First-principles data

Within PBE+D3(BJ), 3R-MoSSe is found to have a computed band-gap energy of 0.7 eV. Experimentally, MoSSe (P3m1) has an optical gap of 1.68 eV (film, 1 layer, photoluminescence). Within PBE, Sc6InGa2N9 (No. 162) is found to have a computed band-gap energy of 0.9 eV. Within PBE+rVV10L, Na2SbNbO6 (No. 148) is found to have a computed band-gap energy of 2.4 eV. Within HSE06@PBE, the w-BN (11-20) surface (No. 186) (10.2 Å film) is found to have a computed band-gap energy of 5.5 eV. Measurements on bulk BN (hexagonal, P63/mmc) find a band gap of 5.8 eV (direct). NbAu3 (No. 225) was studied in r2SCAN, where its computed band-gap energy equals 0.0 eV. Within PBEsol+D3(BJ), the (11-20) surface of MgHg2STe2 (P3m1) (8.9 Å film) is found to have a computed band-gap energy of 1.1 eV. Within HSE03, the NbVO5 (0 1 0) surface (No. 8) (3.7 Å film) is found to have a computed band-gap energy of 3.5 eV. Within PBE, a thin (11-20)-oriented layer of CrNbC2 (about 7 Å thick (on the ordered crystal's own axes), with Hf for the outermost Cr) (remark: doubtful) is found to have a computed band-gap energy of 0.0 eV. the YScInN3 (0 1 0) surface (No. 44) (4.7 Å film) was studied in HSE06, where its computed band-gap energy equals 2.3 eV. Sn3SiO8 (No. 71) was studied in HSE06@PBE, where its computed band-gap energy equals 3.3 eV. Within r2SCAN, the (001) surface of Nb2MoSi6 (C222) (6.5 Å film) is found to have a computed band-gap energy of 0.0 eV. A freestanding sheet of Janus SnSSe (3 layers) was studied in HSE06@PBE, where its computed band-gap energy equals 1.3 eV. Measurements on SnSSe (alloy, P-3m1) find a band gap of 1.59 eV (nanostructure, diffuse reflectance). Within rVV10, Na3Y3Se2S4 (No. 2) is found to have a computed band-gap energy of 2.1 eV. The (110) surface of Ti (Fm-3m) (7.2 Å film) was studied in PW91, where its computed band-gap energy equals 0.0 eV. In experiments on bulk Ti (P63/mmc), the band gap is 0 eV (a metal, no gap). Within PBE0@PBE, alpha-GeS is found to have a computed band-gap energy of 2.3 eV. Experimentally, GeS (Pnma) has a band gap of 1.6 eV. Lu2GaAlO6 (C2/m) was studied in r2SCAN, where its computed band-gap energy equals 4.0 eV. Within PBE0@PBE, the (100) surface of LiSbF2Br2 (Pmn21) (5.9 Å film) is found to have a computed band-gap energy of 4.0 eV. Within GW (G₀W₀@PBEsol), fluorite MgF2 (No. 225) is found to have a computed band-gap energy of 10.2 eV. In experiments on MgF2 (P42/mnm), the band gap is 12.4 eV (reflectance). the Pb6S3SeTe2 (1 1 0) surface (No. 10) (3.8 Å film) was studied in LDA, where its computed band-gap energy equals 0.3 eV. A freestanding sheet of ZrSnS4 (No. 10) (2 layers) was studied in HSEsol, where its computed band-gap energy equals 0.9 eV. the InGaAlAs3 (0 1 0) surface (No. 44) (6.2 Å film) was studied in PBE0@PBE, where its computed band-gap energy equals 1.6 eV. the HfZrSe4 (0 1 0) surface (No. 11) (5.9 Å film) was studied in HSE06@PBE, where its computed band-gap energy equals 1.6 eV. Within LDA, the Pb2Si3C5 (1 0 0) surface (No. 5) (15.0 Å film) is found to have a computed band-gap energy of 0.9 eV. BeSiP2 (No. 160) was studied in rVV10, where its computed band-gap energy equals 0.3 eV. InGaAl4P6 (Cm) was studied in HSE06@PBE, where its computed band-gap energy equals 2.3 eV. InTe (No. 194) was studied in PBE+D3(BJ), where its computed band-gap energy equals 0.2 eV. In experiments on InTe (P63/mmc), the band gap is 1.8 eV (film, 2 layers, scanning tunnelling spectroscopy). Within vdW-DF, a freestanding sheet of ZrS2 (No. 194) (1 layer) is found to have a computed band-gap energy of 1.1 eV. When bulk ZrS2 (P-3m1) is measured, the band gap is 1.82 eV. Within HSE06+D3(BJ)-ATM, β-Sn3N4 is found to have a computed band-gap energy of 1.4 eV. Experiment gives Sn3N4 (Fd-3m) a band gap of 1.6 eV (powder, soft X-ray absorption and emission spectroscopy). ZnSiN2 (No. 160) was studied in GLLB-SC, where its computed band-gap energy equals 1.7 eV. Within r2SCAN, the (010) surface of monoclinic ZrO2 (P21/c) (10.4 Å film) is found to have a computed band-gap energy of 2.5 eV. When bulk ZrO2 (P21/c) is measured, the band gap is 5.5 eV. Within AM05, the RuNiSi2 (1 1 0) surface (No. 123) (6.2 Å film) is found to have a computed band-gap energy of 0.0 eV. the PbCl2-type ThS2 (0 0 1) surface (No. 62) (17.1 Å film) was studied in HSE03, where its computed band-gap energy equals 1.9 eV.